Computed values

We ran GGA-PBE on Na3LiF4 (Pm-3m) and found that its mean electronic relative permittivity is 1.889, its long-wavelength refractive index (mean over directions) is 1.374 and its birefringence (extraordinary less ordinary index) is 0.000.

When ZrGeSi4N8 (C2/m) is calculated with GGA-PBEsol, the mean electronic relative permittivity is 6.830.

In the lab, ZnO (wurtzite, P63mc) shows an electronic permittivity of 3.7 (298 K). We ran GGA-PBE on zinc-blende ZnO (remark: doubtful) and found that its mean electronic relative permittivity is 7.301.

When BaCl2 (Pnma) is measured, the refractive index is 1.736 (α). When orthorhombic BaCl2 (Pnma) is calculated with GGA-PBEsol, the mean electronic relative permittivity is 3.386 and the long-wavelength refractive index (mean over directions) is 1.840.

We ran GGA-PBEsol on monoclinic Mg3CdZn2S6 (C2, No. 5) and found that its mean electronic relative permittivity is 5.031 and its long-wavelength refractive index (mean over directions) is 2.243.

Measurements on H2CdO2 (P-3m1) find a refractive index of 1.802 (at 589 nm, middle principal value). We ran PBE+D3(BJ) on hexagonal H2CdO2 and found that its mean electronic relative permittivity is 3.530 and its long-wavelength refractive index (mean over directions) is 1.879.

In the lab, RbZnF3 (Pm-3m) shows a refractive index of 1.508 (powder, at 589 nm, grain immersion). We ran PBE+D2 on cubic RbZnF3 and found that its mean electronic relative permittivity is 2.485, its long-wavelength refractive index (mean over directions) is 1.577 and its birefringence (extraordinary less ordinary index) is 0.000.

In the lab, ZnSiO3 (amorphous) shows a refractive index of 1.65 (at 589 nm). When ZnSiO3 (R3c) is calculated with GGA-PBEsol, the mean electronic relative permittivity is 4.024, the long-wavelength refractive index (mean over directions) is 2.006 and the birefringence (extraordinary less ordinary index) is -0.024.

When orthorhombic ScBN2 (Pmn2_1, No. 31) is calculated with GGA-PBE (remark: doubtful), the mean electronic relative permittivity is 7.817.

We ran GGA-PBEsol on monoclinic HfGeZrTiO8 (P2, No. 3) and found that its mean electronic relative permittivity is 4.834 and its long-wavelength refractive index (mean over directions) is 2.199.

Experimentally, KZnF3 (Pm-3m) has an electronic permittivity of 2.17 (single crystal, infrared reflectivity at room temperature) and a refractive index of 1.53 (at 589 nm). When KZnF3 fluoroperovskite is calculated with DFT-LDA, the mean electronic relative permittivity is 2.419, the long-wavelength refractive index (mean over directions) is 1.555 and the birefringence (extraordinary less ordinary index) is 0.000.

When tetragonal Al4PSbAs2 (I-4, No. 82) is calculated with GGA-PBEsol (remark: doubtful), the mean electronic relative permittivity is 10.04 and the long-wavelength refractive index (mean over directions) is 3.169.

When orthorhombic Y2Sc3In3N8 (Cmm2, No. 35) is calculated with GGA-PBE (remark: doubtful), the mean electronic relative permittivity is 9.641.

When rhombohedral Ge4SnSiN8 (R3m, No. 160) is calculated with r²SCAN, the mean electronic relative permittivity is 6.265 and the long-wavelength refractive index (mean over directions) is 2.503.

When ZrAs2S6 (P42/m) is calculated with r²SCAN, the mean electronic relative permittivity is 6.266 and the long-wavelength refractive index (mean over directions) is 2.503.

Measurements on ZnSiN2 (Pna21) find a refractive index of 2.205 (film, at 676.4 nm, along c, TE max guided mode, assumed to be n_z). We ran GGA-PBEsol on trigonal ZnSiN2 (P3m1, No. 156) (remark: doubtful) and found that its mean electronic relative permittivity is 5.983 and its long-wavelength refractive index (mean over directions) is 2.446.